First-principles data

crystal, space group, theory, atomic volume [Å^3/atom], experimental value
hexagonal V3Se4, No. 176, PET-OMat-S (machine-learned potential), 19.3, V3Se4 (C2/m): volume 18.24 Å³/atom (diffraction)
monoclinic Y3Pt2Ni, No. 11, MACE-MPA-0 (machine-learned potential), 21.9, -
trigonal Pt2Ga2Al, No. 164, PET-OMAD-S (machine-learned potential), 16.1, -
orthorhombic TaRuCu2Pt2, No. 44, GGA-PBEsol, 14.2, -
hexagonal NiCu3, No. 187, PET-OMat-S (machine-learned potential), 11.5, -
tetragonal FePd2Cu, No. 139, PET-OMat-S (machine-learned potential), 13.8, -
rhombohedral Mo2W2Cr9, No. 160, HSE, 12.7, -
Sn2BO3Cl, P321, GGA-PBEsol, 17.6, -